GaInPAs [Pm], -1.5% biaxial strain in the (100) plane by PET-OMat-S (machine-learned potential) → atomic volume 24.5 Å³ per atom
TaZrC₂ [R3̄m] by PET-OMat-S (machine-learned potential) → atomic volume 12.0 Å³ per atom
rock-salt InN [Fm-3m] by CHGNet 0.3.0 (machine-learned potential) → atomic volume 13.2 Å³ per atom [measured: InN (P63mc): volume 15.39 Å³/atom (diffraction)]
cubic BaTiO3 [Pm-3m] by r2SCAN → atomic volume 12.7 Å³ per atom [measured: volume 12.86 Å³/atom (diffraction)]
PdPtGeSi [P2₁/m] by PET-OMat-S (machine-learned potential) → atomic volume 16.0 Å³ per atom
zinc indium selenide (ZnIn₂Se₄) [I4̄], +2% biaxial strain in the (001) plane by PET-OMAD-S (machine-learned potential) → atomic volume 26.9 Å³ per atom [measured: unstrained ZnIn2Se4 (I-4): volume 26.60 Å³/atom (diffraction)]
ordered In₀.₇₅Ga₀.₂₅Se [I4̄2m] by MACE-MPA-0 (machine-learned potential) → atomic volume 28.3 Å³ per atom
Fe2Co5Ni [P4/mmm] by PET-OMat-S (machine-learned potential) → atomic volume 11.1 Å³ per atom
titanium monosulphide (TiS) [P6̄m2], +1% uniaxial strain along [0001] by GFN1-xTB (tight binding) → atomic volume 15.7 Å³ per atom [measured: unstrained TiS (R-3m): volume 14.86 Å³/atom (diffraction)]
CrFeNi2 [Pmmm], +0.8% biaxial strain in the (001) plane by MEAM (force field) → atomic volume 11.5 Å³ per atom
Al₂Ga₂In₃P₇ [R3m], +1.2% biaxial strain in the (10-10) plane by PET-OMat-S (machine-learned potential) → atomic volume 23.6 Å³ per atom
Sn₃Ag₁₂Sb [Pmm2], -0.8% uniaxial strain along [001] by r2SCAN → atomic volume 18.9 Å³ per atom
NiZnC₂O₆ [R3̄] by PET-OMat-S (machine-learned potential) → atomic volume 9.6 Å³ per atom
shandite-type Pb₂Rh₃S₂, +2% biaxial strain in the (0001) plane by MACE-MPA-0 (machine-learned potential) → atomic volume 19.9 Å³ per atom
ditantalum pentoxide (Ta₂O₅) [C2/m], -1.6% uniaxial strain along [010] by PBEsol → atomic volume 18.2 Å³ per atom [measured: unstrained Ta2O5 (Pmmm): volume 12.73 Å³/atom (diffraction)]
ordered Sc₀.₅Ga₀.₅N [P3m1] by PBEsol → atomic volume 13.0 Å³ per atom
delafossite AgAlO2 [R-3m], -1.2% uniaxial strain along [0001] by PBEsol → atomic volume 10.9 Å³ per atom [measured: unstrained AgAlO2 (P63/mmc): volume 11.09 Å³/atom (diffraction)]
ordered In₀.₅Al₀.₅N [Pmc2₁], +1.6% biaxial strain in the (001) plane by LDA → atomic volume 12.8 Å³ per atom
Sn₆SSe₃Te₂ [C2/m] by PBEsol → atomic volume 27.3 Å³ per atom
zinc-blende indium monophosphide [F4̄3m], -2% uniaxial strain along [111] by PBE+D3(BJ) → atomic volume 25.5 Å³ per atom [measured: unstrained InP (F-43m): volume 25.03 Å³/atom (diffraction)]
La2LuTaO7 [Cmmm] by r2SCAN → atomic volume 14.5 Å³ per atom
4H-zinc monosulfide, +1.2% biaxial strain in the (0001) plane by SevenNet-0 (machine-learned potential) → atomic volume 20.6 Å³ per atom [measured: unstrained ZnS (4-layer polytype, P63mc): volume 19.81 Å³/atom (diffraction)]
MnPt2Pd9 [P-3m1] by PBEsol → atomic volume 14.5 Å³ per atom
ScInN2 [C2/m], +1.6% uniaxial strain along [001] by SevenNet-l3i5+D3(BJ) (machine-learned potential) → atomic volume 12.1 Å³ per atom
TiHfN [Cmmm], -1.5% uniaxial strain along [100] by PET-OMat-S (machine-learned potential) → atomic volume 13.8 Å³ per atom
Y2ScInN4 [P4mm] by LDA → atomic volume 12.9 Å³ per atom
Cu2O [Pn-3m], +2% biaxial strain in the (111) plane by PBE → atomic volume 13.3 Å³ per atom [measured: unstrained Cu2O (Pn-3m): volume 12.96 Å³/atom (diffraction)]
VSn₂Se₃Te₃ [P3m1] by optB88-vdW → atomic volume 27.5 Å³ per atom
beta-Mg3As2 [P-3m1] by BLYP+D3(BJ) → atomic volume 20.2 Å³ per atom [measured: Mg3As2 (Pn-3m): volume 22.70 Å³/atom (diffraction)]
TiWGe [P-62m] by r2SCAN → atomic volume 15.7 Å³ per atom
tin(IV) oxide (SnO₂) [P3₁21] by PBE → atomic volume 18.3 Å³ per atom [measured: SnO2 (P42/mnm): volume 11.92 Å³/atom (diffraction)]
bismuth arsenide (BiAs) [R3m] by PBEsol → atomic volume 27.2 Å³ per atom